Calculated properties

DFT-PBE gives VMnO$_4$ in Cmmm (+2% biaxial strain in the (001) plane, other dimensions held) a density of states within about 0.2 eV of the Fermi energy of 0.419 states/eV per atom, a spin polarization around the Fermi energy of 31.44 %, a largest atomic spin magnetic moment of 2.939 μ_B, an E$_{strain}$ of 9.242 meV/atom and an avg. in-plane stress (+ = tension) of 7.647 GPa.

DFT-r2SCAN predicts that PtCo in Pm$\bar{3}$m has a density of states within about 0.2 eV of the Fermi energy of 0.790 states/eV per atom, a spin polarization around the Fermi energy of -79.98 % and a largest atomic spin magnetic moment of 2.171 μ_B. Experiment gives PtCo (P4/mmm) an ordered moment of 1.7 μB (powder, for Co, neutron diffraction).

DFT-PBE gives AuPtMnCo$_2$Al$_5$ in Pm a density of states within about 0.2 eV of the Fermi energy of 0.437 states/eV per atom, a spin polarization around the Fermi energy of -26.16 % and a largest atomic spin magnetic moment of 1.593 μ_B.

DFT-PBEsol gives CuNiHf$_2$ in Amm2 (-1% biaxial strain in the (001) plane) a density of states within about 0.2 eV of the Fermi energy of 0.975 states/eV per atom, a mean magnitude of the group velocity on the Fermi surface of 2.183 10⁵ m/s and an E$_{strain}$ of 2.608 meV/atom.

DFT-PBE gives a sheet of VSe2 (+2.4% biaxial strain in its plane) (remark: not the ground state; doubtful) a density of states within about 0.2 eV of the Fermi energy of 0.492 states/eV per atom.

DFT-PBEsol predicts that Mn$_2$SbAs in P$\bar{6}$m2 has a density of states within about 0.2 eV of the Fermi energy of 0.592 states/eV per atom, a mean magnitude of the group velocity on the Fermi surface of 3.733 10⁵ m/s, a spin polarization around the Fermi energy of -2.49 % and a largest atomic spin magnetic moment of 3.012 μ_B.

DFT-PBEsol predicts that RuPbBa$_2$O$_6$ in C2/m has a density of states within about 0.2 eV of the Fermi energy of 0.392 states/eV per atom, a spin polarization around the Fermi energy of -7.89 % and a largest atomic spin magnetic moment of 0.988 μ_B.

DFT-PBE predicts that Co$_2$RuSi$_6$ in P$\bar{3}$m1 (at 5 GPa) has a density of states within about 0.2 eV of the Fermi energy of 0.353 states/eV per atom.

DFT-PBEsol gives MoNbTiSi$_6$ in P2 a density of states within about 0.2 eV of the Fermi energy of 0.335 states/eV per atom.

DFT-PBE predicts that fluorite-type LaH2 in Fm-3m (-0.75% uniaxial strain along [001]) has a density of states within about 0.2 eV of the Fermi energy of 0.315 states/eV per atom, a mean magnitude of the group velocity on the Fermi surface of 5.167 10⁵ m/s, an E$_{strain}$ of 0.133 meV/atom and a uniaxial stress (tension positive) of -0.378 GPa.

PBE+D3(BJ) predicts that MoTiS$_4$ in P$\bar{6}$m2 (-1.5% biaxial strain in the (0001) plane) (remark: doubtful) has a density of states within about 0.2 eV of the Fermi energy of 0.177 states/eV per atom.

DFT-PBE gives hcp Ta a density of states within about 0.2 eV of the Fermi energy of 1.245 states/eV per atom.

optB88-vdW predicts that InMn$_3$Ti$_3$Sb in Amm2 (+2.4% biaxial strain in the (001) plane) (remark: doubtful) has a density of states within about 0.2 eV of the Fermi energy of 0.856 states/eV per atom, a spin polarization around the Fermi energy of -17.69 % and a largest atomic spin magnetic moment of 2.531 μ_B.

DFT-PBEsol gives Zr$_2$CN in P4/mmm (on the lattice of Nb2CN) a density of states within about 0.2 eV of the Fermi energy of 0.229 states/eV per atom.

DFT-PBEsol predicts that Ti$_4$CN in I$\bar{4}$m2 (+2% uniaxial strain along [100], other dimensions held) has a density of states within about 0.2 eV of the Fermi energy of 0.549 states/eV per atom, an E$_{strain}$ of 5.664 meV/atom and a uniaxial stress (tension positive) of 7.487 GPa.

PW91 gives awaruite (FeNi$_3$) a density of states within about 0.2 eV of the Fermi energy of 0.814 states/eV per atom, a mean magnitude of the group velocity on the Fermi surface of 2.690 10⁵ m/s, a spin polarization around the Fermi energy of -61.72 %, a Hill-averaged shear modulus G$_H$ of 93.28 GPa, a modulus of elasticity (Hill average) of 241.3 GPa and a c$_{11}$ of 275.2 GPa. As measured, it has a C11 of 250.8 GPa (rectangular parallelepiped resonance).

MS2 predicts that WZrN$_2$ in P$\bar{6}$m2 has a density of states within about 0.2 eV of the Fermi energy of 0.166 states/eV per atom and a mean magnitude of the group velocity on the Fermi surface of 2.804 10⁵ m/s.

GFN1-xTB (tight binding) gives Si$_5$C$_3$Ge$_2$ in R3m (+3.38% shear strain between [0001] and [1-100]) a density of states within about 0.2 eV of the Fermi energy of 0.188 states/eV per atom.

DFT-PBE predicts that NbTiN$_2$ in P4/mmm has a density of states within about 0.2 eV of the Fermi energy of 0.476 states/eV per atom and a mean magnitude of the group velocity on the Fermi surface of 7.688 10⁵ m/s.

WC gives BiSn in Pm$\bar{3}$m (remark: doubtful) a density of states within about 0.2 eV of the Fermi energy of 0.610 states/eV per atom.

DFT-r2SCAN predicts that BiAu$_2$ in P6$_3$/mmc (at 1.5 GPa) has a density of states within about 0.2 eV of the Fermi energy of 0.345 states/eV per atom.

DFT-r2SCAN predicts that ZrLu$_3$P$_4$ in Pm$\bar{3}$m (remark: doubtful) has a density of states within about 0.2 eV of the Fermi energy of 0.172 states/eV per atom.

DFT-PBEsol gives ZnCuMg in Imma (+3% uniaxial strain along [100]) a density of states within about 0.2 eV of the Fermi energy of 0.252 states/eV per atom and a uniaxial stress (tension positive) of 4.396 GPa.

DFT (LDA) gives monoclinic Cr$_3$Se$_4$ a density of states within about 0.2 eV of the Fermi energy of 0.329 states/eV per atom, a spin polarization around the Fermi energy of 85.41 % and a largest atomic spin magnetic moment of 3.724 μ_B. In experiments on it, the ordered moment is 4 μB (for Cr, 4.2 K, Cr I site).

DFT-PBEsol predicts that Ir$_2$Ru in Amm2 has a density of states within about 0.2 eV of the Fermi energy of 0.991 states/eV per atom.

DFT (LDA) gives fluorite-type GeO$_2$ (remark: doubtful) a density of states within about 0.2 eV of the Fermi energy of 0.016 states/eV per atom and a ΔE relative to Fd$\bar{3}$m of 362.0 meV/atom.

TPSS predicts that AlSb in P6$_3$/mmc has a density of states within about 0.2 eV of the Fermi energy of 0.392 states/eV per atom, a mean magnitude of the group velocity on the Fermi surface of 7.301 10⁵ m/s and an energy difference ΔE with respect to the zincblende phase of 167.8 meV/atom.

DFT-PBEsol gives MnFePtCo5 in Pmmm (-2% uniaxial strain along [010]) a density of states within about 0.2 eV of the Fermi energy of 1.248 states/eV per atom, a spin polarization around the Fermi energy of -38.89 % and a largest atomic spin magnetic moment of 2.937 μ_B.

BLYP predicts that MoW$_2$TaC$_4$ in Amm2 (on the lattice of TaW2MoN4) has a density of states within about 0.2 eV of the Fermi energy of 0.355 states/eV per atom.

DFT (LDA) predicts that V3B4 in Immm (-1.6% biaxial strain in the (001) plane) has a density of states within about 0.2 eV of the Fermi energy of 0.373 states/eV per atom, an E$_{strain}$ of 9.665 meV/atom and an avg. in-plane stress (+ = tension) of -12.44 GPa.

DFT (LDA) predicts that PdCo$_3$B$_2$ in Fmm2 (+3% uniaxial strain along [001]) has a density of states within about 0.2 eV of the Fermi energy of 1.212 states/eV per atom, a spin polarization around the Fermi energy of -50.05 % and a largest atomic spin magnetic moment of 0.807 μ_B.

DFT-r2SCAN predicts that Sc2TlP3 in P-6m2 (at 5 GPa) (remark: doubtful) has a density of states within about 0.2 eV of the Fermi energy of 0.244 states/eV per atom.